DFT results

| formula | space group | system | functional | remark | result | experiment |
|---|---|---|---|---|---|---|
| SrRhZn | Pnma | (110) surface, d_slab = 7.7 Å | r2SCAN | - | work function 2.87 eV | - |
| Ti4Ga5Sn | P4/m | - | PBEsol | - | cell volume per atom 15.9 Å^3/atom | - |
| ordered MgBr0.5I1.5 | Pm | two-dimensional (2D) nanosheet, 1-layer slab | LDA | - | calculated electronic band gap 3.51 eV | - |
| H4FeO2Br2 | C2/m | Cr atom occupying a Fe lattice site, 1 out of 5 | PBEsol | doubtful: the moment doesn't fit the electron count, so bands are partly filled on this k-mesh | net spin magnetic moment per cell 19.46 μ_B; maximum local spin moment 3.318 μ_B | - |
| A15 V3Al | - | In atom occupying an Al lattice site, dopant: In, 25% | PBEsol+DMFT | - | largest long-lived d-shell local moment in the paramagnetic state 0.404 μ_B; largest instantaneous d-shell magnetic moment 1.951 μ_B | - |
| PdCu5Ag3 | Imm2 | - | PBEsol | - | density of states N(E) averaged over approximately E_F ± 0.4 eV 0.288 states/eV per atom; mixing enthalpy with respect to I4/mmm PdCu8 and I4/mmm PdAg8 72.03 meV/atom | - |
| SrMnSi | - | (100) slab, roughly 10 angstroms thick, using the ordered phase's crystallographic axes, outermost strontium atoms replaced by calcium | HSE12 | doubtful | work function 3.35 eV | - |
| VB3 | C2/m | - | r2SCAN | - | B_0 275 GPa | - |
| Y8GaP3Se4 | R-3m | Te atom occupying a Se lattice site (site 2 of 2), 1 out of 8 | r2SCAN | - | ΔE_sub 1.13 eV | - |
| Ga7AsSb6 | Imm2 | Sn atom occupying a Sb lattice site (site 3 of 3), 1 out of 12 | HSE06 | - | calculated energy of the lowest unoccupied state relative to the highest occupied state 0.000 eV | - |
| Sr2Ag2In | C2/c | (010) surface, d_slab = 6.1 Å | HSE12s | doubtful: it includes the strain energy of another functional's geometry | surface energy γ 0.65 J m-2 | - |
| La5YAg4 | P4/mmm | (110) surface, d_slab = 10.6 Å | r2SCAN | - | nearest-neighbor distance averaged over all atoms 3.164 Å; separation of the film's two opposite outermost atomic planes 8.366 Å; shortest interatomic distance d_min 3.097 Å | - |
| RuAuZn2 | P4/mmm | neutral antisite Au on the Ru sublattice, periodic cell with 32 atoms | r2SCAN | - | average outward relaxation of the first-neighbor shell around the defect 0.048 Å; maximum host-atom displacement 0.063 Å | - |
| SnGe4Si | Cm | (010) surface, 4.1-Å-thick slab passivated with hydrogen | HSE12s | - | electron affinity 2.69 eV | - |
| In2GaSe2S | P3m1 | - | HSE06+D3(BJ) | - | calculated width of the largest electronic gap close to E_F 0.955 eV; calculated energy of the lowest unoccupied state relative to the highest occupied state 0.955 eV | - |
| ilmenite NiTiO3 | - | - | r²SCANh | not the ground state | calculated width of the largest electronic gap close to E_F 3.580 eV; calculated energy of the lowest unoccupied state relative to the highest occupied state 3.580 eV; maximum local spin moment 1.716 μ_B | ordered moment 2.25 μB (ilmenite, for Ni) |
| ZrSiS | P4/nmm | Sb atom occupying a Si lattice site, 1 out of 8 | r2SCAN | - | ΔE_sub 1.30 eV | - |
| LaCo2SiP | I4mm | neutral missing Si atom, periodic cell with 25 atoms | r2SCAN | - | average outward relaxation of the first-neighbor shell around the defect 0.203 Å; maximum host-atom displacement 0.204 Å | - |
| Au4C6Se5S | P1 | - | PET-OMAD-S (machine-learned potential) | - | Hill shear modulus 13.44 GPa; Young's modulus E in the Hill approximation 34.26 GPa; maximum zone-centre vibrational frequency of the computational cell 1461 cm⁻¹; polycrystalline Poisson's ratio ν (Hill average) 0.274; v_L (polycrystal) 2.477 km/s; speed of sound (shear waves, polycrystal) 1.382 km/s | - |
| ordered Ge0.5Si0.5O2 | Pc | (010) surface, d_slab = 21.2 Å | PBEsol | - | electron affinity 5.16 eV | - |
| PtTe2 | C2/m | sheet, 1 layer | HSE06+D3(BJ) | - | calculated lowest direct bandgap 1.534 eV | PtTe2 (1T monolayer, P-3m1): band gap 0.51 eV (monolayer, film, scanning tunneling spectroscopy) |
| scheelite-type KRuO4 | - | Rb atom occupying a K lattice site, 1 out of 4 | PBEsol | - | density of states N(E) averaged over approximately E_F ± 0.4 eV 0.600 states/eV per atom; spin polarisation near the Fermi level 41.86 %; net spin magnetic moment per cell 3.989 μ_B; maximum local spin moment 0.411 μ_B | - |
| Ti3WRu2 | - | (110) slab, thickness ~9 Å, Ir replacing the outermost Ru atoms | vdW-DF-cx | - | work function 4.12 eV | - |
| InGa3N4 | R3m | Cd substituting for In, 1 in 4 | HSE06 | - | calculated width of the largest electronic gap close to E_F 1.422 eV; calculated energy of the lowest unoccupied state relative to the highest occupied state 0.000 eV | InGa3N4 (alloy, P63mc): band gap 2.55 eV (film, 105 nm, 295 K, optical transmission) |
| Ba6NiCu | P-31c | Co atom occupying a Ni lattice site, 1 out of 4 | r2SCAN | - | ΔE_sub 1.17 eV | - |
| IrCoAl2 | P4/mmm | (110) surface, d_slab = 8.3 Å | SevenNet-0 (machine-learned potential) | - | surface energy γ 2.02 J m-2 | - |
| Ti6CuGa2 | P-62m | - | HSE12 | - | calculated electronic band gap 0.00 eV | - |
| LaSm3N4 | Pm-3m | - | r2SCAN | - | cell volume per atom 16.8 Å^3/atom | - |
| Ca3LaAl8 | R3m | neutral Al vacancy (site 4 of 4), 48-atom cell, from the pure elements | vdW-DF-cx | doubtful: it includes the strain energy of another functional's geometry | ΔE_f 1.56 eV | - |
| K6Fe2O5 | Cm | H atom occupying an O lattice site (site 2 of 3), 1 out of 10 | r²SCAN0 | - | calculated width of the largest electronic gap close to E_F 2.419 eV; calculated energy of the lowest unoccupied state relative to the highest occupied state 2.419 eV; net spin magnetic moment per cell 1 μ_B; maximum local spin moment 3.523 μ_B | - |
| Fe5Ge | P-3m1 | (11-20) surface, 8.0 Å film | vdW-DF-cx | - | net magnetic moment μ 1.86 μ_B/atom | - |
| ordered Sn0.4Ge0.6S0.2Te0.7Se0.1 | Pm | - | HSE06 | - | calculated electronic band gap 0.33 eV | - |